DFT results

Q: What does GGA-PBE give for Ti2CdN2 (space group P4mm, tetragonal)?
A: The lowest zone-centre optic mode frequency (negative when imaginary) is 47.13 1/cm.

Task: estimate the SevenNet-0+D3(BJ) (machine-learned potential) result for RbGa3 (space group I-4m2) (-1.2% biaxial strain in the (100) plane).
Answer: total energy per atom referenced to zero strain 1.037 meV per atom and average in-plane stress (tensile positive) -0.567 GPa

Experiment gives unstrained PtAl (P213) a density of 12.8 g/cm³ (X-ray).
Q: What does GGA-PBE give for B2 PtAl ((001) biaxial strain, ε = +0.75%)?
A: The mass density is 12.46 g/cm^3, the mean nearest-neighbor separation is 2.679 Å, the shortest Pt–neighbor distance in the first coordination shell is 2.679 Å, the longest Pt bond length in the first coordination shell is 2.679 Å and the out-of-plane strain ε⊥ for the (001) orientation is -1.172 %.

Q: What does PET-MAD-S 1.6 (machine-learned potential) give for Ti8CN3 (space group P2/m, monoclinic)?
A: The heat of formation is -1.32 eV per atom.

Experimentally, MgSiN2 (Pna21) has a smallest direct gap of 6.35 eV (film, optical transmittance).
Q: What does optB88-vdW give for MgSiN2 (space group Ima2, orthorhombic) (in the unit cell of MgGeN2)?
A: The theoretical minimum vertical band gap is 0.166 eV.

Task: estimate the PET-OMat-S (machine-learned potential) result for Ba2TiOF6 (space group Cc) (+3% uniaxial strain along [010]).
Answer: total energy per atom referenced to zero strain 2.385 meV per atom and uniaxial normal stress (compression negative) 1.534 GPa

Task: estimate the PET-OMAD-S (machine-learned potential) result for InGa3Sb4 (space group P-43m, cubic).
Answer: bulk modulus B0 48 GPa

Task: estimate the r²SCAN result for RuFe2Pd (space group P4/mmm, tetragonal) (at 4 GPa) (remark: doubtful).
Answer: net spin moment 0.00 μB/atom

In experiments on RbCl (Fm-3m), the highest zone-centre phonon is 118 cm⁻¹ (film, far-infrared transmission).
Q: What does SevenNet-l3i5 (machine-learned potential) give for RbCl (space group Pm-3m, cubic) ([110] axis strained uniaxially by +2.4%) (remark: without LO-TO splitting)?
A: The maximum zone-center phonon frequency (no LO-TO splitting) is 94 1/cm.

As measured, unstrained BiSbSe2Te (R3m) has a = 4.16, c = 29.41 Å (powder XRD of crushed crystals).
Task: estimate the PBE+D3(BJ) result for BiSbSe2Te (space group R3m, rhombohedral) ((0001) biaxial strain, ε = -0.75%).
Answer: lattice parameter a 4.140 Å, lattice parameter c 28.99 Å, mass density 7.133 g/cm^3, mean nearest-neighbor separation 2.900 Å, shortest Sb–neighbor distance in the first coordination shell 2.817 Å and longest Sb bond length in the first coordination shell 3.132 Å

Q: What does MACE-MPA-0 (machine-learned potential) give for Mn2CoPdGe2 (space group P-6m2, hexagonal)?
A: The elastic tensor component C44 is 30.20 GPa, the ν_VRH is 0.349, the polycrystalline longitudinal sound velocity is 4.745 km s⁻¹, the polycrystalline transverse sound velocity is 2.285 km s⁻¹ and the Debye characteristic temperature from elastic data is 318.8 K.

Task: estimate the GGA-PBEsol result for Ce2TeS (space group P4/mmm, tetragonal) ((100) biaxial strain, ε = +0.5%).
Answer: mean carrier speed at the Fermi energy 0.988 10⁵ m/s, max. atomic spin moment ms 0.696 μB, total energy per atom referenced to zero strain 0.586 meV per atom and average in-plane stress (tensile positive) 0.645 GPa

Task: estimate the GGA-PBEsol result for PbGe (space group F-43m, cubic).
Answer: bulk modulus B0 42 GPa

In the lab, WSe2 (P63/mmc) at ambient pressure shows a volume of 20.15 Å³/atom (diffraction).
Q: What does GFN1-xTB (tight binding) give for 2H-WSe2 (space group P63/mmc) (at 6 GPa)?
A: The mean atomic volume is 17.3 A^3/atom.

Task: estimate the r2SCAN+rVV10 result for Ta2TiCN2 (space group Amm2).
Answer: D(E) averaged from about 0.2 eV below to about 0.2 eV above EF 0.406 states/eV per atom

Task: estimate the MACE-MPA-0 (machine-learned potential) result for B2NP (space group R3m, rhombohedral).
Answer: arithmetic mean of the Voigt and Reuss shear moduli 115.1 GPa, modulus of elasticity (Hill average) 293.6 GPa, elastic tensor component C11 327.2 GPa, elastic tensor component C12 125.6 GPa, elastic tensor component C13 146.8 GPa and elastic tensor component C33 521.6 GPa